| Compound | Symmetry | System | Method | Remark | Result | lab value |
|---|---|---|---|---|---|---|
| CoAgAl2 | P4/mmm | - | LDA | doubtful: it includes the strain energy of another functional's geometry | enthalpy of formation -0.39 eV atom⁻¹ | - |
| Rb3Au3Sb2 | R-3m | - | r2SCAN+D3(BJ) | - | atomic volume 32.4 Å³ per atom | volume = 32.49 Å³/atom (diffraction) |
| GaAlN2 | R3m | (11-20) surface, 9.4 Å film | HSE06@PBE | - | calculated bandgap 3.34 eV | - |
| Hf6NiSb2 | P31m | In substituting for Sb, 1/6 substitution | r2SCAN | doubtful: it includes the strain energy of another functional's geometry | energy of substitution 1.29 eV | - |
| GeSi2N4 | Imma | O substituting for N (next to 1 Ge and 3 Si), 1 in 16 | PBEsol | - | calculated largest gap near EF 1.740 eV; calculated gap between the highest occupied and lowest unoccupied levels 0.000 eV | - |
| NiSBr | Pmmn | freestanding sheet, 2L | LDA | - | E_vac − EF 5.67 eV | - |
| ZrTi4N5 | R-3m | - | SevenNet-0 (machine-learned potential) | - | elastic stiffness coefficient c44 179.9 GPa; Voigt-Reuss-Hill Poisson ratio ν_VRH 0.298 | - |
| Co2NiPtSi8 | I4/mmm | - | SCAN | doubtful | DOS within ~0.4 eV of EF 0.217 states/eV per atom | - |